Calculated properties

PET-OMat-S (machine-learned potential) predicts that Mn4YLaSi4 in Cmmm, no. 65 (remark: without LO-TO splitting) has a highest optical phonon frequency at Γ of 376 cm-1.

PBEsol predicts that Mg3Ir4Si in I4/mmm, no. 139 (remark: without LO-TO splitting) has a highest optical phonon frequency at Γ of 396 cm-1.

MACE-MPA-0 (machine-learned potential) predicts that Zn4RbAs3 in P4/mmm, no. 123 (remark: without LO-TO splitting) has a highest optical phonon frequency at Γ of 208 cm-1.

r2SCAN+D3(BJ) gives C32H16O6 in P2_1/c, no. 14 (remark: without LO-TO splitting) a highest optical phonon frequency at Γ of 3215 cm-1.

PBEsol predicts that YNaSSe in R3m, no. 160 (remark: without LO-TO splitting) has a highest optical phonon frequency at Γ of 258 cm-1.

r2SCAN+D3(BJ) gives C4H5N3O2 in P1 (at 4.5 GPa) (remark: without LO-TO splitting) a highest optical phonon frequency at Γ of 3272 cm-1.

PBEsol predicts that CsGeSb in P6_3mc, no. 186 (remark: without LO-TO splitting) has a highest optical phonon frequency at Γ of 207 cm-1.

SevenNet-0 (machine-learned potential) predicts that V4WC4N in R-3m (remark: without LO-TO splitting) has a highest optical phonon frequency at Γ of 657 cm-1.

rVV10 predicts that C5H9Br4Hg2NO2 in P1, no. 1 (remark: doubtful: the cell isn't fully relaxed; without LO-TO splitting) has a highest optical phonon frequency at Γ of 3250 cm-1.

SevenNet-0 (machine-learned potential) gives Ni4Pd5 in Immm, no. 71 (remark: without LO-TO splitting) a highest optical phonon frequency at Γ of 215 cm-1.

PET-OMAD-S (machine-learned potential) predicts that TaZr5Si4 in P4/m, no. 83 (remark: without LO-TO splitting) has a highest optical phonon frequency at Γ of 402 cm-1.

HSEsol predicts that TaHf in Pm-3m, no. 221 ((001) in-plane biaxial strain of -1.5%) (remark: without LO-TO splitting) has a highest optical phonon frequency at Γ of 137 cm-1.

rVV10 predicts that Ga2AuRuLa in P4/nmm, no. 129 (remark: without LO-TO splitting) has a highest optical phonon frequency at Γ of 244 cm-1.

PBEsol gives delafossite InCuO2 (uniaxial strain ∥ [1-100]: -0.5%) (remark: without LO-TO splitting) a highest optical phonon frequency at Γ of 656 cm-1. In the lab, unstrained InCuO2 (3-layer polytype, R-3m) shows a highest zone-centre phonon of 678 cm⁻¹ (powder, Raman).

PBEsol gives BaPtSi3 in I4mm (remark: without LO-TO splitting) a highest optical phonon frequency at Γ of 352 cm-1.

PET-OMAD-S (machine-learned potential) predicts that WZnAl2 in I-4m2 (remark: without LO-TO splitting) has a highest optical phonon frequency at Γ of 352 cm-1.